| Crystal | Space group | System | Theory | Remark | Result | experimental value |
|---|---|---|---|---|---|---|
| SrO2 | Immm | under 10 GPa pressure | PBEsol | - | atomic volume 13.6 Å3/atom | SrO2 (I4/mmm) at ambient pressure: volume = 13.76 Å³/atom (diffraction) |
| Sr3Sc2Cu2O5Se2 | I4/mmm | - | r2SCAN+D3(BJ) | - | lowest Γ-point phonon frequency excluding acoustic modes (imaginary reported as negative) 27.00 cm^-1; average ε_∞ 5.398; directionally averaged long-wavelength refractive index 2.323; birefringence (n_e − n_o) -0.127 | - |
| ordered Mg0.25Cd0.75O | P-43m | uniaxial ε_[110] = +1.5%, ε_⊥ = 0 | HSE06 | - | lowest Γ-point phonon frequency excluding acoustic modes (imaginary reported as negative) 88.05 cm^-1 | - |
| NaCl-type InAs | - | uniaxial ε_[110] = -4.5%, ε_⊥ = 0 | HSE06 | doubtful | energy difference ΔE with respect to the unstrained lattice 18.95 meV atom⁻¹ | - |
| InAlN2 | R-3m | - | r2SCAN | - | lowest Γ-point phonon frequency excluding acoustic modes (imaginary reported as negative) 190.9 cm^-1; mean κ_lat (T = 300 K) 13.35 W m⁻¹ K⁻¹; lattice thermal conductivity perpendicular to the c axis at room temperature 12.83 W m⁻¹ K⁻¹; κ_L along the c axis at room temperature 14.39 W m⁻¹ K⁻¹; mean phonon thermal conductivity κ_ph at room temperature, excluding phonon-isotope scattering 13.36 W m⁻¹ K⁻¹ | - |
| ordered Sn0.4Ge0.6Se0.4Te0.6 | Cm | - | PET-OMat-S (machine-learned potential) | - | atomic volume 28.7 Å3/atom | - |
| Mo2Nb2CN3 | Pmm2 | - | HSE06 | - | density of states within about 0.2 eV of the Fermi energy 0.219 states/eV per atom | - |
| purple plague (AuAl2) | - | -0.5% equibiaxial strain in (111) | PET-OMat-S (machine-learned potential) | without LO-TO splitting | ω_max(Γ) 236 cm^-1 | - |
| TiZn | P4/mmm | - | PBEsol | - | magnetic moment 0.00 μB/atom | - |
| Nb2V3Al | R-3m | +2.4% equibiaxial strain in (11-20) | r2SCAN | - | atomic volume 15.5 Å3/atom | - |
| CsAuMgTe2 | Cmme | - | HSE06 | without LO-TO splitting | ω_max(Γ) 281 cm^-1 | - |
| ordered K1.5Na0.5ZnSe2 | Cm | - | r2SCAN | - | lowest Γ-point phonon frequency excluding acoustic modes (imaginary reported as negative) 64.05 cm^-1; average ε_∞ 4.104; directionally averaged long-wavelength refractive index 2.026 | - |
| La2Cu2Zn | Immm | - | r2SCAN | - | density of states within about 0.2 eV of the Fermi energy 0.726 states/eV per atom; isotropically averaged Drude plasma energy 3.482 eV; ρ_0λ averaged over transport directions 17.08 10⁻¹⁶ Ω m² | - |
| ordered Hf0.25Zr0.75GaSb | I4mm | - | HISS | - | density of states within about 0.4 eV of the Fermi energy 0.502 states/eV per atom | - |
| Li3BiS4 | I-42m | - | r2SCAN | - | E_form -0.88 eV atom⁻¹ | - |
| Cu3Mn | R-3m | - | PBEsol | not the ground state | magnetic moment 0.86 μB/atom | - |